Computed values

MoNbW [P3m1] / r2SCAN+SOC / cell volume per atom 16 Å3/atom
MoCl6 [P-31m], at 1.5 GPa / HSE06+D3 / lowest optical-branch frequency at the BZ center (negative for an imaginary mode) 73.10 cm-1
Ti3Mg5 [Pmmm], on the lattice of Ti3In5 / PBEsol / D(E) averaged from about 0.2 eV below to about 0.2 eV above E_F 1.038 states/eV per atom / spin polarization ratio near the Fermi energy -7.08 % / maximum spin magnetic moment on a single atom 0.547 Bohr magnetons
BSi2Sb [I-42d] / r²SCAN / ΔE_f 0.1 eV/atom
O2Si [Ibam] / r2SCAN+D4 / lowest optical-branch frequency at the BZ center (negative for an imaginary mode) -48.95 cm-1 / orientationally averaged electronic relative permittivity ε_r,∞ 2.376 / mean long-wavelength refractive index 1.541 [observed: O2Si (amorphous): electronic permittivity 2.15 (high-frequency dielectric constant); O2Si (quartz, P3121): refractive index 1.553 (at 589.3 nm, 293 K)]
AgAuCaSi2 [F222] / vdW-DF2 / cell volume per atom 21 Å3/atom
Cl4Li2Mg [Cmmm] / HSE06 / calculated electronic band gap 7.3 eV
Cu4SnZr [F-43m] / PBEsol / ΔE_f -0.1 eV/atom
RhSc2Zn3 [R-3m] / rSCAN (remark: doubtful: it includes the strain energy of another functional's geometry) / ΔE_f -0.6 eV/atom
KNa4CuO2Se [P4/mmm] / HSE12 / cell volume per atom 21 Å3/atom
Cs2AgCl7 [I4/mmm] / BEEF-vdW (remark: without LO-TO splitting) / highest-frequency Γ mode without LO–TO splitting 319 cm-1
Al2Fe3Si [P4/mmm] / r²SCAN / D(E) averaged from about 0.2 eV below to about 0.2 eV above E_F 0.628 states/eV per atom / spin polarization ratio near the Fermi energy 9.34 % / maximum spin magnetic moment on a single atom 2.563 Bohr magnetons
O3Sc2 [Pbcn] / PBEsol (remark: without LO-TO splitting) / highest-frequency Γ mode without LO–TO splitting 633 cm-1 [observed: O3Sc2 (Ia-3): highest zone-centre phonon 669 cm⁻¹ (powder, Raman)]
BaZrAs2O8 [P-3m1] / HSE06 / calculated electronic band gap 5.6 eV
Ir2NiW [P4/mmm] / HSE06 / ΔE_f -0.1 eV/atom
Cs2Pd2RbS4Tl [Cm] / PBEsol / transverse elastic wave velocity in the polycrystal 1.221 km/s / Debye temperature from elastic constants 136.8 K
BeMg3STe3 [Cm] / SCAN / calculated electronic band gap 2.5 eV
MoNi2 [Fd-3m] / r²SCAN / ΔE_f 0.0 eV/atom
Ag8BC3 [Pm-3m] / HSE06 / D(E) averaged from about 0.4 eV below to about 0.4 eV above E_F 0.411 states/eV per atom
O4PRb2Tl [I-42m] / PBEsol / electron effective mass m* 1.82 m0
AgAsO3 [C2/m] / HSE06 / ΔE_f -0.9 eV/atom
KNa4I5 [R-3m] / HSE06 / ΔE_f -1.5 eV/atom
Al5As2InN4 [R3], biaxially strained by +2.4% in the (0001) plane, cell otherwise fixed / PBEsol (remark: without LO-TO splitting) / highest-frequency Γ mode without LO–TO splitting 741 cm-1
MoTa2W4 [R-3m] / HSE12s / cell volume per atom 16 Å3/atom
Ba2Br2O2Zn [C2/m] / MACE-MPA-0 (machine-learned potential) / G_VRH 11.59 GPa / Hill Young's modulus E_H 30.94 GPa / Poisson's ratio from the Hill-averaged bulk and shear moduli 0.334 / polycrystalline longitudinal sound velocity 3.102 km/s / transverse elastic wave velocity in the polycrystal 1.548 km/s / Debye temperature from elastic constants 174.4 K
MoTaO4 [P-421m] / CHGNet 0.3.0 (machine-learned potential) (remark: doubtful: it relaxed to a cell whose proportions differ from the given one's by over 8%) / elastic constant C44 43.68 GPa / Poisson's ratio from the Hill-averaged bulk and shear moduli 0.369 / polycrystalline longitudinal sound velocity 5.659 km/s / transverse elastic wave velocity in the polycrystal 2.579 km/s / Debye temperature from elastic constants 373.4 K
Mg3S3Se2Zn2 [R3m], ε = -2.25% along [1-100], all other strain components zero / SevenNet-0 (machine-learned potential) / strain energy 3.350 meV per atom / uniaxial stress σ (positive in tension) -2.061 GPa
Br4RaSr [R-3m] / HSE06+BSE / refractive index n at 589 nm with electron-hole interaction 1.961
Al2Te3 [Cc], at a pressure of 2 GPa / r2SCAN+D3(BJ) (remark: without LO-TO splitting) / highest-frequency Γ mode without LO–TO splitting 374 cm-1
IrSnTa [F-43m] / WC / electron effective mass m* 0.27 m0
F7LuRbY [Amm2] / PBEsol / G_VRH 25.92 GPa / Hill Young's modulus E_H 68.27 GPa / Poisson's ratio from the Hill-averaged bulk and shear moduli 0.317 / polycrystalline longitudinal sound velocity 4.485 km/s / transverse elastic wave velocity in the polycrystal 2.322 km/s
Ba2GeO6Ti [Fm-3m] / PBEsol / cell volume per atom 12 Å3/atom